Simulation summary

GGA-PBE run on ZrO₂ (zirconium oxide) [P4₂/nmc], (100)-oriented surface, 10.8 Å thick film finished: ionisation energy = 5.73 eV
r²SCAN+D3(BJ) run on In5P3Sb2 [Imm2], (100) surface, 8.6 Å film finished: ionisation energy = 5.16 eV
r²SCAN run on Y₂Ni₂BiSb (yttrium nickel bismuth antimonide) [R3m], (112̄0)-oriented surface, 4.5 Å thick film finished: ionisation energy = 3.53 eV
GGA-PBE run on GaTe (gallium telluride), two-dimensional structure, at an in-plane biaxial strain of +2.4% finished: ionisation energy = 5.25 eV
GGA-PBEsol run on ordered Ga₀.₂Al₀.₈As₀.₈Sb₀.₂ [R3m], (112̄0)-oriented surface, 6.1 Å thick film finished: ionisation energy = 5.14 eV
r²SCAN run on AlBN₂ [Pmc2₁], (010)-oriented surface, 20.1 Å thick film finished: ionisation energy = 5.38 eV
rev-vdW-DF2 run on alpha-GeSe [Pnma], two-dimensional structure, number of layers: 2 finished: ionisation energy = 4.70 eV [expt.: GeSe (orthorhombic (GeS-type, Pnma)): ionisation energy 5.47 eV (photoemission)]
GGA-PBEsol run on CdHg₂Se₃ (cadmium mercury selenide) [P3m1], (112̄0)-oriented surface, 8.7 Å thick film finished: ionisation energy = 5.42 eV